Simulation summary

Au3PdTa2 [P4mm, No. 99]; GGA-PBEsol (remark: doubtful: the cell is unstable against strain in DFT); stiffness matrix element C11: 197.5 GPa; stiffness matrix element C12: 272.8 GPa; stiffness matrix element C13: 175.8 GPa; stiffness matrix element C33: 347.9 GPa; stiffness matrix element C44: 95.90 GPa
HfSe6TiZr [P312, No. 149]; rVV10; isotropic shear modulus μ (Hill approximation): 22.44 GPa; VRH-averaged elastic modulus E: 55.78 GPa; stiffness matrix element C11: 107.0 GPa; stiffness matrix element C12: 25.19 GPa; stiffness matrix element C13: 13.05 GPa; stiffness matrix element C33: 43.41 GPa
CdMgSeTe3Zn2 [Cm, No. 8]; PET-OMAD-S (machine-learned potential); formation enthalpy: -0.6 eV per atom
Al3In2Sb5 [R3m, No. 160]; GGA-PBEsol (remark: without LO-TO splitting); maximum zone-center phonon frequency (no LO-TO splitting): 318 cm^-1
O6PbPdPt2 [Cmmm, No. 65]; r²SCAN; density of states within about 0.2 eV of the Fermi energy: 0.300 states/eV per atom
Cu2MgS4Si [Pmn2_1, No. 31]; AM05+U; calculated band gap: 2.5 eV; vs observed: band gap = 3.2 eV (powder, UV/Vis/NIR diffuse reflectance)
Br6GaRb [P1, No. 1]; revTPSS; calculated band gap: 2.5 eV
BMgPtRh2 [P4/mmm, No. 123]; r²SCAN; V/N: 14 Å³/atom